Within r2SCAN, MnAlB (space group Cmcm) is found to have an average volume per atom of 10.5 Å^3/atom. Within r2SCAN, LuAl3Se6 (space group P-31c) is found to have an average volume per atom of 35.1 Å^3/atom. In the lab, KAl(SO4)2 (P321) shows a volume of 12.72 Å³/atom (diffraction). anhydrous potassium alum (KAl(SO4)2) (space group P-3m1) was studied in HSE06, where its average volume per atom equals 14.1 Å^3/atom. Within r2SCAN, Zr3Ti2PtSn3 (space group P6_3/mcm) is found to have an average volume per atom of 20.6 Å^3/atom. In the lab, BF3 (P-1) shows a volume of 14.54 Å³/atom (diffraction). boron(III) fluoride (BF3) (space group P3_121) was studied in r2SCAN+D4, where its average volume per atom equals 12.8 Å^3/atom. Within r2SCAN, Y2MnCo3 (space group C2/c) is found to have an average volume per atom of 16.2 Å^3/atom. Within r2SCAN+U, BiCrO4 (space group P6_222) is found to have an average volume per atom of 16.7 Å^3/atom. Within r2SCAN+rVV10, KTlTeCl6 (space group P312) is found to have an average volume per atom of 33.2 Å^3/atom. BaPd2Zn3 (space group Cmcm) was studied in r2SCAN, where its average volume per atom equals 20.0 Å^3/atom. Within PBEsol, NpReB4 (space group Pbam) is found to have an average volume per atom of 10.0 Å^3/atom. K4CoH6 (space group Im-3m) was studied in r2SCAN, where its average volume per atom equals 20.8 Å^3/atom. Within r2SCAN, BaRh4Sb12 (space group Im-3) is found to have an average volume per atom of 24.6 Å^3/atom. Within r2SCAN, lithium tetrathiophosphate (Li3PS4) (space group R3c) is found to have an average volume per atom of 19.5 Å^3/atom. BaSrO2 (space group R-3m) was studied in r2SCAN+rVV10, where its average volume per atom equals 18.9 Å^3/atom. As measured, NaIO3 (Pna21) has a volume of 14.94 Å³/atom (diffraction). NaIO3 (space group R3m) was studied in r2SCAN+rVV10, where its average volume per atom equals 17.2 Å^3/atom. Within r2SCAN, KCu4Cl5 (space group P2_1) (spin-unpolarized) is found to have an average volume per atom of 21.8 Å^3/atom.